DFT-HSE06 run on tetragonal Cs4RbAgO2Se in P4/mmm finished: formation energy from the elements = -0.98 eV/atom
DFT-HSE06 run on monoclinic Ca4GeTe2S3 in C2, -2.4% axial strain in the [100] direction finished: volume per atom = 26.4 Å³/atom
DFT-HSE06 run on rhombohedral Li2CaPbCl6 in R3, +1.5% axial strain in the [0001] direction finished: electron effective mass = 1.08 m_0
DFT-PBEsol run on tetragonal Pb3CdSe4 in I4/mmm finished: lowest optical phonon frequency at Γ (imaginary shown as negative) = -26.64 cm^-1, reflectance R at λ = 589 nm = 56.68 %, refractive index at a wavelength of 589 nm = 5.177, refractive index at a wavelength of 193 nm = 1.166, 193 nm extinction coefficient = 1.577
DFT-r2SCAN run on monoclinic Sr3RuO6 in C2/m finished: net magnetic moment μ = 0.20 μ_B/atom
rVV10 run on orthorhombic C4H6Te2 in Fdd2 (remark: doubtful) finished: electron effective mass = 1.83 m_0
PBEsol+D3(BJ) run on triclinic C22H32S4 in P-1 finished: hole effective mass m_h* harmonically averaged over directions = 1.966 m_0
GFN1-xTB (tight binding) run on cubic TiRh7 in Fm-3m, (110)-plane biaxial strain: -2% finished: total energy per atom referenced to zero strain = 13.45 meV atom⁻¹, mean biaxial stress (tension positive) = -7.894 GPa
SOGGA run on SrGaSiH in P3m1, -2.4% biaxial strain in the (10-10) plane finished: lowest optical phonon frequency at Γ (imaginary shown as negative) = 143.6 cm^-1
DFT-HSE06 run on rhombohedral ordered Ga0.6Al0.4P0.8As0.2 in R3m finished: volume per atom = 20.9 Å³/atom
DFT (LDA) run on triclinic C3H6N8 in P-1, 1 GPa (remark: doubtful) finished: hole effective mass m_h* harmonically averaged over directions = 2.957 m_0
DFT-r2SCAN run on Cd3Hg2S5 in Imm2 finished: electron effective mass = 0.09 m_0
BEEF-vdW run on Ba3SrGe2O8 in Amm2, +3% shear strain between [100] and [010] (remark: doubtful) finished: hole effective mass m_h* harmonically averaged over directions = 2.324 m_0
GW (G0W0@HSE06) run on monoclinic SnPtS3Se in Pm finished: photon energy at which the absorption coefficient reaches 10 μm⁻¹ = 2.533 eV, reflectance R at λ = 589 nm = 30.97 %, refractive index at a wavelength of 589 nm = 3.510, 589 nm extinction coefficient = 0.000, refractive index at a wavelength of 193 nm = 2.238, 193 nm extinction coefficient = 1.737
PET-OMat-S (machine-learned potential) run on tetragonal MnCu4Hg5 in P4/mmm finished: C44 = 38.06 GPa, VRH Poisson's ratio = 0.391
LAK run on rhombohedral MgZn5Se6 in R32 finished: volume per atom = 24.7 Å³/atom
SCAN run on cubic TaMoW2 in Fm-3m finished: calculated electronic band gap = 0.00 eV
LAK run on tetragonal HfZr4Zn in P4/mmm finished: calculated electronic band gap = 0.00 eV
AM05 run on orthorhombic AgSbF4 in Pmn21 finished: calculated electronic band gap = 2.36 eV
DFT-PBEsol run on monoclinic Ir8Ni3 in C2/m, +1.5% strain along [001], no Poisson relaxation finished: DOS near E_F (about ±0.4 eV) = 1.213 states/eV per atom, total energy per atom referenced to zero strain = 4.611 meV atom⁻¹, uniaxial tensile stress (negative in compression) = 7.487 GPa
SevenNet-l3i5 (machine-learned potential) run on Ca2CdO3 in Immm finished: volume per atom = 14.0 Å³/atom
r²SCAN+D3(BJ) run on triclinic C10H12O8 in P-1, 3 GPa finished: volume per atom = 8.2 Å³/atom [experiment: C10H12O8 (P-1) at ambient pressure: volume 9.93 Å³/atom (295 K, diffraction)]
rMS-RPBEl run on rhombohedral Fe7Cr6 in R-3m (remark: doubtful) finished: net magnetic moment μ = 0.26 μ_B/atom
DFT-PBEsol run on orthorhombic Mn2FePd6 in Fmmm (remark: not the ground state) finished: formation energy from the elements = -0.09 eV/atom
vdW-DF-C09 run on trigonal Co6N in P-31m, NM calculation (remark: doubtful: it includes the strain energy of another functional's geometry) finished: energy difference ΔE relative to the calculation started from ferromagnetic (FM) order = 114.4 meV per Co atom
DFT-PBEsol run on trigonal CeZrSbO6 in P312 finished: ρ_calc = 5.915 g/cm^3, mean nearest-neighbour (NN) spacing = 2.070 angstrom, lattice constant a = 5.414 angstrom, lattice parameter c = 4.966 angstrom, average Ce-site bond length (6 nearest neighbors) = 2.383 angstrom
SOGGA run on Fe3Ni in Immm, at 4 GPa finished: DOS near E_F (about ±0.2 eV) = 1.119 states/eV per atom, avg. Fermi velocity v_F = 2.518 10⁵ m/s, spin polarization near the Fermi level = -39.72 %, maximum local spin moment = 2.516 μB
DFT-HSE06 run on tetragonal FeAg12In3 in P4/mmm finished: net magnetic moment μ = 0.19 μ_B/atom
DFT-r2SCAN run on rhombohedral CaZrPI in R3m finished: formation energy from the elements = -1.26 eV/atom
r²SCAN+D3(BJ) run on monoclinic CCl3F3Si in C2/m finished: electron effective mass = 2.09 m_0
MS2 run on NiAs-type scandium monotelluride in P63/mmc finished: DOS near E_F (about ±0.2 eV) = 0.764 states/eV per atom
DFT (LDA) run on monoclinic ordered GaTeCl0.5Br0.5 in Cm (remark: doubtful) finished: electron effective mass = 0.39 m_0